formula & space group & system & functional & remark & total magnetic moment per atom [μ_B/atom] & lab value \\
\hline
SrLaZn$_2$Si$_2$ & - & (11-20) slab, about 8 Å thick (on the ordered crystal's own axes), with Gd for the outermost La & HSE06 hybrid DFT & - & 0.6 & - \\
monoclinic RbMgMnCl$_6$ & C2, monoclinic & - & r2SCAN meta-GGA & - & 0.4 & - \\
(11-20) rhombohedral Ti$_2$Co$_3$Al$_2$ surface & R3m, rhombohedral & 6.9 Å film & r2SCAN meta-GGA & doubtful: two programs disagree under PBEsol & 0.4 & - \\
(100) perovskite InCrO$_3$ surface & - & 8.0 Å film & DFT (PBEsol) & not the ground state & 0.6 & - \\
(101) tetragonal ZrMnGe$_2$ surface & P4/nmm, tetragonal & 10.4 Å film & r²SCAN+rVV10 & - & 0.9 & - \\
tetragonal CeTeCl & P4/nmm, tetragonal & - & PBEsol+SOC & - & 0.3 & - \\
tetragonal Co$_2$Fe & I4/mcm, tetragonal & - & HSE06 hybrid DFT & - & 2.2 & - \\
FeB & Cmcm & (100) surface, 5.7 Å film & HSE06 hybrid DFT & - & 1.3 & - \\
(110) tetragonal Ti$_4$NiZn surface & P4/mmm, tetragonal & 8.4 Å film & HSE06 hybrid DFT & doubtful: the cells may be in different spin or electronic states, so their differences needn't come from the stated change & 0.4 & - \\
Sc2Co3Al & - & (10-10) film, about 9 Å thick (on the ordered crystal's own axes), with Ni for the outermost Co & DFT (PBEsol) & - & 0.0 & - \\
(010) orthorhombic ZnVO$_3$ surface & Cmcm, orthorhombic & 20.3 Å film & r2SCAN meta-GGA & - & 0.2 & - \\
(11-20) rhombohedral chromium aluminum carbide surface & R3m, rhombohedral & 7.0 Å film & HISS & - & 1.1 & - \\
(11-20) trigonal BaRhBiO$_6$ surface & P312, trigonal & 5.4 Å film & HSE06 hybrid DFT & - & 0.0 & - \\
Fe2Ni5 & C2/m & - & DFT (PBEsol) & - & 1.2 & - \\
(11-20) rhombohedral Pd$_2$NiAu surface & R-3m, rhombohedral & 4.1 Å film & AM05 & - & 0.4 & - \\
monoclinic InGaCuO$_4$ & Cm, monoclinic & - & r2SCAN meta-GGA & - & 0.1 & - \\
Rh3CoGa4 & P4/mmm & - & HSE06 hybrid DFT & - & 0.1 & - \\
orthorhombic Ti$_4$Cu$_3$Ag$_3$ & Amm2, orthorhombic & - & r2SCAN meta-GGA & not the ground state & 0.3 & - \\
Sm2SbO2 & I4/mmm & - & r2SCAN meta-GGA & - & 2.0 & - \\
(010) orthorhombic CrGa$_2$Sb$_2$ surface & Ibam, orthorhombic & 11.7 Å film & HSE06 hybrid DFT & - & 0.6 & - \\
tetragonal CrZn$_4$ & I4/m, tetragonal & - & r2SCAN meta-GGA & - & 0.8 & - \\
SrMoF6 & C2 & - & DFT-LDA & - & 0.2 & - \\
monoclinic VMoSn$_3$Te$_{10}$ & Cm, monoclinic & - & MVS & - & 0.1 & - \\
(010) orthorhombic CoPt$_3$Ni$_3$ surface & Imm2, orthorhombic & 5.4 Å film & r2SCAN meta-GGA & - & 0.8 & - \\
tetragonal CoNiCuAl$_3$ & P4mm, tetragonal & - & DFT (PBEsol) & - & 0.1 & - \\
(110) tetragonal TiVZn$_4$ surface & P4/mmm, tetragonal & 3.8 Å film & PBEsol+SOC & - & 0.2 & - \\
rhombohedral chromium(III) chloride & - & - & mBEEF & - & 0.8 & saturation moment per atom 0.75 μB (rhombohedral low-temperature phase, in a saturating field, 2 K, magnetization) \\
(100) triclinic Li$_2$TlMnBr$_6$ surface & P-1, triclinic & 20.8 Å film & HSEsol & - & 0.4 & - \\
cubic Ti$_4$Nb$_4$Mo$_4$CoCu$_3$ & P-43m, cubic & - & AM05 & - & 0.0 & - \\
monoclinic NiAgCu$_3$ & Cm, monoclinic & - & HSE06 hybrid DFT & - & 0.2 & - \\
Co$_2$PtNi$_2$ & - & (110) slab, about 7 Å thick (on the ordered crystal's own axes) & r2SCAN meta-GGA & - & 1.1 & - \\
cubic Ti$_2$Co$_6$B & Fm-3m, cubic & - & DFT (PBEsol) & - & 0.1 & - \\